{"compound": "Hg2SSe2TeZn2", "space_group": "P3m1, no. 156", "system": "2/2 SL", "method": "PET-OMat-S+D3(BJ) (machine-learned potential)", "volume per atom [Å³/atom]": 26.3}
{"compound": "Al2AsSb", "space_group": "P-4m2, no. 115", "system": "3/3 SL", "method": "PBEsol", "volume per atom [Å³/atom]": 26.0}
{"compound": "Pt2GeSi", "space_group": "Pmc21", "method": "PBE", "volume per atom [Å³/atom]": 16.1}
{"compound": "AuMg2Ni", "space_group": "P4/mmm, no. 123", "method": "MACE-MPA-0 (machine-learned potential)", "volume per atom [Å³/atom]": 16.2}
{"compound": "O6RuSr2Ti", "space_group": "P4/mmm, no. 123", "method": "SevenNet-0 (machine-learned potential)", "volume per atom [Å³/atom]": 12.4}
{"compound": "AgGaO2", "space_group": "P3m1", "expt.": "AgGaO2 (Pna21): volume = 13.59 Å³/atom (293 K, diffraction)", "method": "LDA", "volume per atom [Å³/atom]": 12.7}
{"compound": "Co3Ni3N2", "space_group": "P312", "system": "2 + 2 superlattice", "method": "MACE-MPA-0 (machine-learned potential)", "volume per atom [Å³/atom]": 9.5}
{"compound": "MgZnTe2", "space_group": "P-4m2", "method": "PET-MAD-S 1.6+D3(BJ) (machine-learned potential)", "volume per atom [Å³/atom]": 30.4}
{"compound": "AuCsTe", "space_group": "Pmma, no. 51", "expt.": "volume = 39.55 Å³/atom (diffraction)", "method": "PET-OMat-S (machine-learned potential)", "remark": "doubtful: it relaxed to a cell whose proportions differ from the given one's by over 8%", "volume per atom [Å³/atom]": 43.5}
{"compound": "As4CdMg4Zn", "space_group": "P-4m2, no. 115", "system": "1/1 SL", "method": "PBE", "volume per atom [Å³/atom]": 21.1}
{"compound": "tetragonal Si2W", "expt.": "volume = 13.48 Å³/atom (diffraction)", "method": "PET-OMAD-S (machine-learned potential)", "volume per atom [Å³/atom]": 13.4}
{"compound": "AsGePSn", "space_group": "Cm, no. 8", "method": "PET-OMat-S (machine-learned potential)", "volume per atom [Å³/atom]": 22.0}